{"compound": "orthorhombic Mg3NiRh2", "space_group": "Cmmm, orthorhombic", "method": "DFT-PBEsol", "bulk modulus [GPa]": 118}
{"compound": "hexagonal Ni3Sn", "method": "DFT-r2SCAN", "bulk modulus [GPa]": 187}
{"compound": "orthorhombic AgBaTe3Y", "space_group": "Cmcm, orthorhombic", "method": "r2SCAN+rVV10", "bulk modulus [GPa]": 41}
{"compound": "AgTaWO6", "space_group": "R3", "method": "r2SCAN+rVV10", "bulk modulus [GPa]": 144}
{"compound": "trigonal Al2Au2Zn", "space_group": "P-3m1, trigonal", "method": "DFT-r2SCAN", "bulk modulus [GPa]": 117}
{"compound": "tetragonal Au2Si2Sm", "space_group": "I4/mmm, tetragonal", "method": "DFT-r2SCAN", "bulk modulus [GPa]": 125}
{"compound": "orthorhombic Hf2ScSn", "space_group": "Cmcm, orthorhombic", "method": "DFT-r2SCAN", "bulk modulus [GPa]": 88}
{"compound": "cubic Co3O4", "space_group": "Fd-3m, cubic", "method": "DFT-r2SCAN", "bulk modulus [GPa]": 230, "experimental value": "bulk modulus 190 GPa"}